DFT results

SiGe (R-3m, #166), (10-10) in-plane biaxial strain of +3% by Tersoff (force field) (remark: without LO-TO splitting) → top optical phonon 487 cm⁻¹ [experimental value: Si0.5Ge0.5 (diamond-type random alloy, Fd-3m): highest zone-centre phonon = 490 cm⁻¹ (film, 300 K, Raman scattering)]
Ru by EAM (force field) (remark: without LO-TO splitting) → top optical phonon 318 cm⁻¹
TiGa3 (Pm-3m) by DFT (r2SCAN) (remark: without LO-TO splitting) → top optical phonon 249 cm⁻¹
2H delafossite CuInO₂ by PBE+D3(BJ) (remark: without LO-TO splitting) → top optical phonon 695 cm⁻¹ [experimental value: CuInO2 (3-layer polytype, R-3m): highest zone-centre phonon = 678 cm⁻¹ (powder, Raman)]